Simulation summary

With r²SCAN+rVV10, we obtain for half-Heusler TiNiSb a cohesion energy of 4.77 eV per atom.

Experiment gives HoVO4 (I41/amd) a C11 of 246.4 GPa. Calculations on zircon-type HoVO₄ with revPBE+D3 yield a shear modulus (isotropic average) of 51.0 GPa, an aggregate Young's modulus of 136 GPa, an isotropic Poisson's ratio of 0.334, a stiffness matrix element C11 of 252 GPa, a stiffness matrix element C12 of 48.9 GPa and a stiffness matrix element C13 of 84.4 GPa.

When Er2CdS4 (Fd-3m) is measured, the band gap is 1.8 eV (spinel). Calculations on spinel Er₂CdS₄ (r2SCAN-optimized structure) with DD-r²SCANH (remark: 4f levels left out) yield a calculated Eg of 2.65 eV.

Calculations on monoclinic Li₂ZrO₃ with revPBE yield an atomic volume of 10.7 Å³/atom.

Calculations on Al2Mo3O12 in P21/c with r²SCANh yield a lattice parameter a of 15.416 angstrom, a unit-cell parameter b of 9.037 angstrom, a length of lattice vector c of 15.379 angstrom and a lattice parameter β of 109.12 °.

Experimentally, BiB3O6 (C2) has a = 7.116, b = 4.993, c = 6.508 Å (monoclinic, crystal structure from earlier work, on the paper's own axes). With LDA, we obtain for alpha-BiB3O6 in C2 a lattice parameter a of 7.234 angstrom, a unit-cell parameter b of 4.663 angstrom, a length of lattice vector c of 6.425 angstrom and a lattice parameter β of 104.08 °.

Calculations on celestine (SrSO4) in Pnma with r²SCAN+rVV10 yield a calculated Eg of 7.02 eV.

Calculations on YbAs in Fm3̄m, cubic with r²SCAN0 (remark: in its own antiferromagnetic order) yield a magnetic moment per atom of 0.00 μB per atom.

Experimentally, NaAsSe2 (Pbca) has a = 5.83, b = 24.27, c = 11.82 Å (diffraction, on the paper's own axes). Calculations on NaAsSe2 in Pbca with GGA-PBE yield a lattice parameter a of 5.894 angstrom, a unit-cell parameter b of 25.055 angstrom and a length of lattice vector c of 12.124 angstrom.

With HSE06+D3, we obtain for Li2ZrF6 in P-31m (remark: without LO-TO splitting) a highest phonon wavenumber at q = 0 (without LO–TO splitting) of 592 cm^-1.

When ZnSb (Pbca) is measured, the longitudinal speed of sound is 4.088 km/s (polycrystal, 295 K, ultrasonic pulse-echo), the transverse speed of sound is 2.25 km/s (at room temperature, from ultrasonic elastic constants) and the Debye temperature is 225 K (orthorhombic, 80 K). Calculations on orthorhombic ZnSb in Pbca, orthorhombic with rev-vdW-DF2 yield a sound velocity, longitudinal of 3.73 km/s, a transverse sound velocity vt of 2.15 km/s and a Debye characteristic temperature of 243 K.

In the lab, CaF2 (Fm-3m) shows a longitudinal speed of sound of 6.68 km/s (fluorite), a transverse speed of sound of 3.659 km/s (fluorite, 298 K, Hill average of single-crystal constants, pulse ultrasonic) and a Debye temperature of 474 K (representative value). With SCAN, we obtain for α-CaF₂ a sound velocity, longitudinal of 6.84 km/s, a transverse sound velocity vt of 3.70 km/s and a Debye characteristic temperature of 517 K.

As measured, Cs3Bi2Br9 (P-3m1) has a volume of 38.79 Å³/atom (diffraction). Calculations on vacancy-ordered layered perovskite Cs₃Bi₂Br₉ with LDA yield an atomic volume of 35.1 Å³/atom.

When VSi2 (P6422) is measured, the formation enthalpy is -125.52 kJ/mol (298 K). Calculations on C40 VSi₂ with vdW-DF3-opt2 yield a formation energy from the elements of -0.47 eV per atom.

With HSEsol, we obtain for cubic CsPbCl3 in Pm-3m a calculated Eg of 2.52 eV.

In the lab, PbCu2O2 (C2/c) shows a band gap of 1.7 eV (powder, optical measurement). Calculations on PbCu₂O₂ in C2/c, monoclinic with r²SCAN yield a calculated Eg of 0.85 eV.

Experiment gives Nb5Ge3 (I4/mcm) a = 10.14, c = 5.15 Å (W5Si3 type). With AM05, we obtain for Nb₅Ge₃ in I4/mcm, tetragonal a lattice parameter a of 10.107 angstrom and a length of lattice vector c of 5.090 angstrom.

When RbF (Fm-3m) is measured, the bulk modulus is 28 GPa (adiabatic). With optB88-vdW, we obtain for rock-salt RbF in Fm-3m a compression modulus of 31 GPa.

In the lab, ZrMo2 (Fd-3m) shows a formation enthalpy of -17.4 kJ/mol, or -0.06011 eV/atom (powder, high-temperature direct synthesis calorimetry). With LAK, we obtain for C15 ZrMo₂ in Fd3̄m, cubic a formation energy from the elements of -0.12 eV per atom.

Calculations on CeAl2 in Fd-3m with r²SCAN0 (remark: in its own antiferromagnetic order) yield a magnetic moment per atom of 0.00 μB per atom.

Measurements on AuSn (P63/mmc) find a = 4.323, c = 5.523 Å (NiAs (B8) type, powder, X-ray diffraction). Calculations on δ-AuSn in P6₃/mmc, hexagonal with revPBE+D3 yield a lattice parameter a of 4.311 angstrom and a length of lattice vector c of 5.586 angstrom.

As measured, GeI2 (P-3m1) has a formation enthalpy of -92 kJ/mol (298 K). With MS2, we obtain for CdI2-type GeI₂ a formation energy from the elements of -0.26 eV per atom.

In the lab, RbBr (Fm-3m) shows a zone-centre LO phonon of 130 cm⁻¹ (NaCl structure, 80 K, inelastic neutron scattering). With GGA-PBEsol, we obtain for rock-salt RbBr in Fm3̄m, cubic a highest Γ-point phonon frequency including LO-TO splitting of 122 cm^-1 and a LO phonon frequency at Γ of 122 cm^-1.

Experimentally, BiSI (Pnma) has a smallest direct gap of 1.63 eV (room-temperature photoluminescence peak). Calculations on demicheleite-(I) (BiSI) (geometry from r2SCAN plus rVV10 nonlocal correlation) with an optimally tuned hybrid with spin-orbit coupling yield a calculated smallest direct band-gap energy Eg,dir of 1.95 eV.